DFT results

crystal	symmetry	system	method	remark	result	experimental value
FeIn2Si	P63/mmc	-	PBEsol	-	density 7.352 g/cm3; ⟨dNN⟩ 2.581 Å; unit-cell parameter a 4.041 Å; c-axis lattice parameter 10.01 Å; average distance from the In site to its 11 nearest neighbors 2.949 Å	-
Al2B4N5P	R3	-	PET-OMAD-S (machine-learned potential)	without LO-TO splitting	maximum zone-center phonon frequency (no LO-TO splitting) 1203 cm⁻¹	-
AgLi2PS4	I-42m	under +2.25% shear between [100] and [001]	r2SCAN	without LO-TO splitting	maximum zone-center phonon frequency (no LO-TO splitting) 527 cm⁻¹	-
rhombohedral LaFeO3	-	-	PBEsol	-	magnetic moment per atom 0.58 Bohr magnetons per atom	LaFeO3 (orthorhombic perovskite, Pnma): saturation moment per atom = 0.0088 μB (single crystal, in a saturating field, weak ferromagnetic moment of canted antiferromagnet)
In2Ga2TeSeS2	Cm	-	rVV10	-	bulk modulus B0 27 GPa	-
GeSi3	P2/m	-	GFN1-xTB (tight binding)	-	maximum zone-centre vibrational frequency of the computational cell 443.7 cm⁻¹	-
MgZnO2	P4/mmm	+1% uniaxial strain along [110], other dimensions held	SCAN+rVV10	-	strain energy 0.906 meV per atom; uniaxial stress (tension positive) 3.124 GPa	-
chalcopyrite MgSnSb2	-	-	PBEsol	-	ΔHf -0.10 eV/atom	-
MgSi	P21/m	-	LDA	-	calculated E_gap 0.00 eV	-
LiBiOSe	P4/nmm	-	r2SCAN+D3(BJ)	without LO-TO splitting	maximum zone-center phonon frequency (no LO-TO splitting) 482 cm⁻¹	-
Ti4GeSi	I422	-	r2SCAN	-	basal-plane ρe-ph at 300 K 38.44 μΩ cm; phonon-limited electrical resistivity ρc at 300 K 18.77 μΩ cm; λe-ph 0.258; mean free path of electrons at 300 K 7.690 nm	-
TaNbV3	Cm	-	PET-MAD-S 1.6 (machine-learned potential)	-	bulk modulus B0 148 GPa	-
TaNi	Cmcm	-	r2SCAN+rVV10	-	volume 14.2 Å3/atom	-
GeS2	P21/c	using the SiS2 cell parameters	r2SCAN-L	-	calculated minimum direct energy gap 2.562 eV	-
Rh5Cd	P4/mmm	+1.2% uniaxial strain parallel to [110]	PET-OMAD-S (machine-learned potential)	-	strain energy 1.851 meV per atom; uniaxial stress (tension positive) 3.431 GPa	-
PdCuNiSn2	P3m1	-	PBEsol	-	DOS within ~0.2 eV of EF 0.346 states/eV per atom; G_VRH 37.65 GPa; polycrystalline Young's modulus (Hill) 102.8 GPa; stiffness matrix element C11 179.5 GPa; stiffness matrix element C12 111.0 GPa; stiffness matrix element C13 87.38 GPa	-
MoWSi2C4	P3m1	-	HSE06	-	softest optical mode frequency at q = 0 (negative if unstable) 70.58 cm⁻¹	-
Cd2Al2Se5	P-3m1	using the Mg2Al2Se5 cell parameters	rVV10	without LO-TO splitting	maximum zone-center phonon frequency (no LO-TO splitting) 452 cm⁻¹	-
CaMgAuAl	Cmc21	-	PBEsol	-	volume 21.4 Å3/atom	-
SnO2	Pbca	ε_biax = +0.5% in the (001) plane	CAM-B3LYP	-	volume 11.4 Å3/atom	unstrained SnO2 (P42/mnm): volume = 11.92 Å³/atom (diffraction)
In2SnI4	C2/m	at 1.5 gigapascals	HSE06	-	calculated minimum direct energy gap 1.020 eV	-
pyrochlore Lu2Ti2O7	-	ε_biax = +1% in the (001) plane	r2SCAN	-	density 7.312 g/cm3; ⟨dNN⟩ 2.015 Å; minimum distance from O to its nearest neighbors 1.954 Å; largest O–ligand distance in the first coordination shell 2.175 Å; (001) out-of-plane strain -0.654 %	unstrained Lu2Ti2O7 (Fd-3m): density = 7290 kg/m³, or 7.29 g/cm³
Ge6S5Se	P-3m1	-	r2SCAN	-	softest optical mode frequency at q = 0 (negative if unstable) -141.6 cm⁻¹	-
HfCu2	P6/mmm	-	HISS	-	softest optical mode frequency at q = 0 (negative if unstable) 114.5 cm⁻¹	-